Te3SeO8 (space group Ama2)
functional: MACE-MPA-0+D3(BJ) (machine-learned potential)
atomic volume: 16.2 Å³ per atom
observed: Te3SeO8 (P-1): volume 14.64 Å³/atom (diffraction)

ZrPtIn (space group P63/mmc)
functional: DFT-LDA
atomic volume: 18.5 Å³ per atom

HfPdAgCd (space group F-43m)
functional: LAK
atomic volume: 19.1 Å³ per atom

K3MgCoBiO6 (space group C2)
functional: DFT (PBEsol)
atomic volume: 13.5 Å³ per atom